Simulation summary

r2SCANh run on cubic Ca3AsN (Pm-3m) finished: V/N = 21 Å³/atom [experiment: Ca3AsN (Pnma): volume = 21.45 Å³/atom (diffraction)]
DD-r2SCANH with spin-orbit coupling run on hexagonal Y3CHSe2 (P63/mmc) finished: bandgap difference (lowest direct − fundamental, DD-r2SCANH) = 0.22 eV
PBE0 run on t-HfO2 finished: calculated minimum direct band gap = 7.17 eV, ρ_calc = 10.54 g/cm³, E_hull (compound itself excluded from the hull) = 49 meV/atom [experiment: HfO2 (monoclinic, P21/c): smallest direct gap = 5.61 eV (powder, 300 K, diffuse reflectance); HfO2 (tetragonal, P42/nmc): density = 10010 kg/m³, or 10.01 g/cm³]
r2SCAN meta-GGA run on Sc3PtC (P4/mmm) finished: net magnetic moment μ = 0.0 μB per atom
HSE06+D3 run on monoclinic PtSBr (C2/m) finished: V/N = 22 Å³/atom
r2SCAN+U run on hexagonal CoO (P63/mmc) finished: largest altermagnetic band splitting = 0.16 eV, average altermagnetic (AM) splitting of opposite-spin bands = 0.013 eV
r2SCAN meta-GGA run on tetragonal Tl3NpF8 (I4/mmm) (remark: the magnetic order is undecided) finished: largest site-resolved magnetic moment = 1.84 μ_B, saturation magnetization = 0.10 T, FM stabilisation energy against the most favourable competing order = 0.0 meV per magnetic atom
r2SCAN meta-GGA run on rhombohedral Al9O3N7 (R3m) finished: E_form = -2.0 eV/atom
r2SCAN meta-GGA run on rhombohedral MgFe2O4 (R3m), element: Fe finished: site-to-site spread in ⁵⁷Fe isomer shift (δ_max − δ_min) = 0.09 mm/s, ΔEQ(⁵⁷Fe) = 0.43 mm/s
r2SCAN meta-GGA run on rhombohedral Lu2ThPt2 (R-3) finished: V/N = 24 Å³/atom
r2SCAN meta-GGA run on orthorhombic TiMo3Mn2B4 (Amm2) finished: net magnetic moment μ = 0.0 μB per atom
r2SCAN meta-GGA run on tetragonal MnNi2Ir (P4/mmm) finished: largest site-resolved magnetic moment = 3.45 μ_B, saturation magnetization = 1.13 T, abs(P(EF)) = 27 %, FM stabilisation energy against the most favourable competing order = 20 meV per magnetic atom
r2SCAN meta-GGA run on hexagonal VMnP (P-62m) finished: largest site-resolved magnetic moment = 2.45 μ_B, saturation magnetization = 0.23 T, abs(P(EF)) = 9 %, FM stabilisation energy against the most favourable competing order = -154 meV per magnetic atom
GGA-PBE run on orthorhombic ScH2 (Pnma) finished: E_form = -0.5 eV/atom [experiment: ScH2 (Fm-3m): formation enthalpy = -0.691 eV/atom]
r2SCAN meta-GGA run on Ta4W3BH (Amm2) finished: net magnetic moment μ = 0.0 μB per atom
r2SCAN+U run on orthorhombic FePO4 (C2221) finished: ρ_calc = 2.70 g/cm³ [experiment: FePO4 (α, P3121): density = 3.05 g/cm³]
r2SCAN meta-GGA run on rhombohedral Ca3Ni7Ge2 (R-3m) finished: net magnetic moment μ = 0.0 μB per atom
r2SCAN meta-GGA run on tetragonal Cu5Co3Mn2S8 (I-42m) finished: net magnetic moment μ = 0.3 μB per atom
r2SCAN meta-GGA run on spinel NiCr2O4 (Fd-3m) finished: net magnetic moment μ = 0.0 μB per atom [experiment: saturation moment per atom = 0.0471 μB (spinel)]
HSE06+D3 run on tetragonal KTiF4 (P4/mmm) finished: V/N = 17 Å³/atom
an optimally tuned hybrid run on layered perovskite K2MgF4 finished: calculated band-gap energy = 12.4 eV
r2SCAN meta-GGA run on KAu2Zn3 (P6/mmm) finished: E_hull (compound itself excluded from the hull) = 3 meV/atom, N(EF) = 0.23 per eV per atom
HSE06+D3 run on CsCl-type TlI (Pm-3m) finished: net magnetic moment μ = 0.0 μB per atom
HSE06 hybrid DFT run on orthorhombic LaYAl2O6 (Imm2) finished: V/N = 10 Å³/atom